Crystal & Symmetry & Case & Theory & Remark & Result & measured \\
\hline
LuCu2O4 & I41/a & - & DFT (r2SCAN) & - & a 5.576 Å; lattice constant c 9.509 Å; ρ 8.223 g/cm³; mean distance to the closest neighbouring atom 1.940 Å & - \\
WGaF6 & F-43m, #216 & - & SOGGA & - & DOS within ~0.2 eV of E_F 1.756 states/eV per atom & - \\
γ-Ba4Ta2O9 & P63/m, #176 & under uniaxial strain of -2.4% in the [1-100] direction & DFT-LDA & - & computed lowest direct band-gap energy E_dir 3.849 eV & - \\
C10H6O6 & C2/c & at 1.5 GPa & DFT-LDA & doubtful & harmonic mean of the directional hole effective masses 2.528 mₑ & - \\
Cu6InSn & P-6m2, #187 & (0001) plane strained biaxially by -1.5% & optPBE-vdW & - & V/N 14.6 Å3/atom & - \\
VBAsO & P4/nmm, #129 & - & vdW-DF-cx & - & magnetic moment per atom 0.67 Bohr magnetons per atom & - \\
SnPb2TeO4Br2 & Amm2, #38 & (100) plane strained biaxially by +1.2% & DFT (PBEsol) & - & harmonic mean of the directional hole effective masses 1.003 mₑ; ΔE vs. the undeformed cell 1.684 meV atom⁻¹; mean in-plane stress (negative in compression) 1.114 GPa & - \\
TaMo2Si3C6 & P3m1, #156 & - & DFT (PBEsol) & - & V/N 11.7 Å3/atom & - \\
ordered NiS0.5Se0.5 & Cmmm, #65 & - & rMGGAC & - & computed bandgap energy 0.00 eV & - \\
NaAg2LaP2 & P-3m1, #164 & - & DFT-LDA & doubtful: it includes the strain energy of another functional's geometry & ΔH_f -0.66 eV per atom & - \\
Na2Sb2SeS3 & R-3m, #166 & - & hybrid DFT (HSE06) & doubtful: the cell's symmetry or starting geometry may have kept it from a lower structure & total-energy difference E − E(ordered Pm) 11.40 meV atom⁻¹ & - \\
orthorhombic MnCoSi & Pnma & +2% uniaxial strain along [010], other dimensions held & TM & - & magnetic moment per atom 1.26 Bohr magnetons per atom & - \\
ZrRuSi & P-62m, #189 & - & MACE-MPA-0 (machine-learned potential) & - & V/N 16.2 Å3/atom & volume 15.78 Å³/atom (diffraction) \\
Be8ZrTa3 & Fmmm, #69 & - & DFT (PBEsol) & - & K_0 163 GPa & - \\
Zr2MoGe2 & P4/mbm, #127 & keeping the Ti2MoGe2 lattice & hybrid DFT (HSE06) & - & DOS within ~0.2 eV of E_F 0.192 states/eV per atom; shear modulus (VRH average) 156.8 GPa; Hill-averaged Young's modulus 398.1 GPa; C11 459.2 GPa; C12 221.8 GPa; C13 202.6 GPa & - \\
RuO4 & C2/c, #15 & (001) plane strained biaxially by +2% & HSE06+D3 & - & computed bandgap energy 3.90 eV & - \\